MgZnO2 (R-3m) / mBJ / computed largest gap near E_F 4.578 eV / computed E_LUMO − E_HOMO 4.578 eV; vs experiment: Mg0.5Zn0.5O (alloy): band gap = 4.5 eV (film, metastable solid solution)
Ge4SSe2Te (Pm), point defect I_Te, sublattice concentration 1/4 / r²SCAN+rVV10 / computed largest gap near E_F 0.476 eV / computed E_LUMO − E_HOMO 0.000 eV
GaAlBAs3 (C2221) / revPBE / computed largest gap near E_F 1.313 eV / computed E_LUMO − E_HOMO 1.313 eV
In2AlAs3 (I-4m2) / HSE06@PBE / computed largest gap near E_F 1.071 eV / computed E_LUMO − E_HOMO 1.071 eV
zirconia (Pca2_1), point defect v_Zr[0], 24-atom supercell / GGA-PBEsol (remark: doubtful: the moment doesn't fit the electron count, so bands are partly filled on this k-mesh) / computed largest gap near E_F 3.985 eV / computed E_LUMO − E_HOMO 0.000 eV; vs experiment: ZrO2 (phase not stated): band gap = 5.8 eV (gate oxide)
Mg2CdZn3O6 (P3m1) / HSE06 / computed largest gap near E_F 2.998 eV / computed E_LUMO − E_HOMO 2.998 eV
Al6SbAs5 (P31m), point defect v_As[0] (site 2 of 2), 36-atom supercell / HSE06 (remark: doubtful) / computed largest gap near E_F 0.950 eV / net spin magnetization integrated over the cell 1 μB
stishovite (silica), point defect H_i[0], 24-atom supercell / GGA-PBE / computed largest gap near E_F 5.460 eV / computed E_LUMO − E_HOMO 0.000 eV; vs experiment: undoped SiO2 (P42/mnm): optical gap = 8.75 eV (single crystal, 290 K, optical absorption threshold)
W2Mo3S3Se7 (Cm), point defect P_S (site 3 of 3), sublattice concentration 1/6 / GGA-PBEsol / computed largest gap near E_F 0.668 eV / computed E_LUMO − E_HOMO 0.000 eV
defect chalcopyrite zinc indium selenide, biaxially strained by -1% in the (001) plane / LDA / computed largest gap near E_F 0.840 eV / computed E_LUMO − E_HOMO 0.840 eV; vs experiment: unstrained ZnIn2Se4 (I-4): band gap = 1.82 eV
Ga3Al2P3As2 (Cm) / GGA-PBEsol / computed largest gap near E_F 1.419 eV / computed E_LUMO − E_HOMO 1.419 eV
CsRbH2 (R-3m) / GGA-PBEsol / computed largest gap near E_F 2.230 eV / computed E_LUMO − E_HOMO 2.230 eV
NaLi3S2 (Fd-3m) / GGA-PBEsol / computed largest gap near E_F 3.256 eV / computed E_LUMO − E_HOMO 3.256 eV
KBe2BO3F2 (R32), point defect v_K[0], 36-atom supercell / LDA / computed largest gap near E_F 6.299 eV / computed E_LUMO − E_HOMO 0.000 eV; vs experiment: undoped KBe2BO3F2 (R32): optical gap = 8.43 eV (UV absorption edge)
InGa2AlAs4 (P3m1) / PBE0 / computed largest gap near E_F 1.497 eV / computed E_LUMO − E_HOMO 1.497 eV
MgZn3O4 (Pm-3m) / HSE06@PBE / computed largest gap near E_F 3.057 eV / computed E_LUMO − E_HOMO 3.057 eV; vs experiment: MgZn3O4 (alloy, P63mc): band gap = 3.83 eV (film, optical absorption)
MgSiAs2O8 (Amm2), neutral O vacancy (site 3 of 4), 24-atom cell / HSE06@PBE / computed largest gap near E_F 3.970 eV / computed E_LUMO − E_HOMO 3.970 eV
WMoTe4 (P-6m2) / LDA / computed largest gap near E_F 0.741 eV / computed E_LUMO − E_HOMO 0.741 eV
Al4TaNb3O16 (Immm), neutral Al vacancy (site 1 of 2), 24-atom cell / r²SCAN / computed largest gap near E_F 1.788 eV / computed E_LUMO − E_HOMO 0.000 eV
Al3InPAs3 (Pm), point defect In_Al[0] (next to 4 As), 32-atom supercell / HSE06 / computed largest gap near E_F 2.117 eV / computed E_LUMO − E_HOMO 2.117 eV
CdZnSSe (P3m1), point defect H_i[0], 36-atom supercell / GGA-PBE / computed largest gap near E_F 0.658 eV / computed E_LUMO − E_HOMO 0.000 eV; vs experiment: Cd0.5Zn0.5S0.5Se0.5 (wurtzite, P63mc): band gap = 2.45 eV (film, 300 K, optical transmission)
hafnium titanate (Pmma), point defect Pd_Ti, 25% Pd doping / r²SCAN0 / computed largest gap near E_F 3.627 eV / computed E_LUMO − E_HOMO 3.627 eV; vs experiment: HfTiO4 (orthorhombic, Pbcn): optical gap = 3.42 eV (nanostructure, nanocrystalline sputtered film, allowed indirect transition, optical transmission)
Na2Cd3S4 (P-43m), neutral Na interstitial, 36-atom cell / GGA-PBEsol / computed largest gap near E_F 1.285 eV / computed E_LUMO − E_HOMO 0.000 eV
Pb5S4Se (C2/m) / optB86b-vdW / computed largest gap near E_F 0.279 eV / computed E_LUMO − E_HOMO 0.279 eV
lithium hydrosulfide (Pmc2_1), point defect v_S[0] (site 2 of 2), 24-atom supercell / HSE06@PBE / computed largest gap near E_F 4.820 eV / computed E_LUMO − E_HOMO 4.820 eV
Al3P2As (Imm2), point defect Li_i[0], 30-atom supercell / MS2 / computed largest gap near E_F 1.762 eV / computed E_LUMO − E_HOMO 0.000 eV
cubic perovskite rubidium magnesium fluoride (Pm-3m), point defect v_Mg[0], 40-atom supercell / GGA-PBEsol / computed largest gap near E_F 7.298 eV / computed E_LUMO − E_HOMO 0.000 eV
In2GaAl3N6 (P3m1) / LDA / computed largest gap near E_F 0.877 eV / computed E_LUMO − E_HOMO 0.877 eV
Mg3CdF8 (Cmcm), Na substituting for Mg (site 2 of 2), 1 in 6 / PBE+D3(BJ) / computed largest gap near E_F 5.408 eV / computed E_LUMO − E_HOMO 0.000 eV
CuTaO3 (Cmcm), point defect v_O[0] (2-fold site), 30-atom supercell / PBE0 / computed largest gap near E_F 3.123 eV / computed E_LUMO − E_HOMO 3.123 eV; vs experiment: undoped CuTaO3 (R-3c): band gap = 2.23 eV (powder, diffuse reflectance)
Ga4Al3As7 (Cm), neutral Al vacancy (site 1 of 3), 42-atom cell / GGA-PBE / computed largest gap near E_F 0.621 eV / computed E_LUMO − E_HOMO 0.000 eV
HfGeZr2S8 (P-42m) / HSE06@PBE / computed largest gap near E_F 1.807 eV / computed E_LUMO − E_HOMO 1.807 eV